Computed values

Compound; Space group; Case; Method; Result; experiment
GaS; #166; ultrathin sheet, 1 layer; HSE06@PBE; theoretical electronic band gap 3.47 eV; GaS (3-layer polytype, R-3m): band gap = 2.55 eV (film, room-temperature photoluminescence)
rock-salt InTe(110) slab; -; 11.1 Å film; DFT-PBE; density of states within about 0.2 eV of the Fermi energy 0.501 states/eV per atom; -
InGa2AlO6; #146; -; GW (G0W0 from PBEsol); theoretical electronic band gap 4.84 eV; -
SnSi2(110) slab; #74; 5.8 Å film, hydrogen-capped; DFT-PBE; ionization potential (IP) 5.22 eV; -
InAlPSb(11-20) slab; #160; 6.5 Å film; HSE06@PBE; theoretical electronic band gap 0.99 eV; -
Sr4Sn2BiSbP4; I4mm; -; DFT-PBE; E_form -0.72 eV/atom; -
B2 NiAl(101) slab; #221; 12.2 Å film; DFT-PBE; work function φ 4.77 eV; NiAl (CsCl structure (B2), Pm-3m): work function = 4.81 eV ((110) face, photoemission low-energy cutoff)
TaC; Immm; -; rSCAN; density of states within about 0.4 eV of the Fermi energy 0.296 states/eV per atom; -
Mg2Zn4S3Te3; #8; indium-for-zinc substitution (InZn) (next to 1 S and 3 Te), 1 in 12; PET-MAD-S 1.6 (machine-learned potential); substitution energy 0.93 eV; -
CsBrF6(11-20) slab; #148; 8.0 Å film; HSE06@PBE; EA 3.99 eV; -
anatase TiO2(100) slab; #141; 5.7 Å film; Buckingham (force field); surface energy 1.64 J/m2; TiO2 (anatase, I41/amd): mean surface energy = 0.74 J/m² (anhydrous surface)
fluorite-type PtAl2(110) slab; #225; 10.4 Å film; DFT-PBEsol; "mean distance to the closest neighbouring atom 2.516 Å; film thickness measured between the outermost atomic centers 8.197 Å; minimum interatomic distance 2.505 Å"; -
Ba2SrPt3Sb3; #155; -; DFT-PBE; density of states within about 0.4 eV of the Fermi energy 0.543 states/eV per atom; -
rutile VO2(001) slab; -; 5.6 Å film; DFT-r2SCAN; work function φ 5.12 eV; VO2 (P21/c): work function = 4.81 eV
Al2O3; -; slab cut parallel to the (0001) plane, about 13 Å thick; DFT-r2SCAN; EA 1.23 eV; -
In4TeSeS2; #8; ultrathin sheet, 2 layers; PBE+D3(BJ); electron band mass 0.18 mₑ; -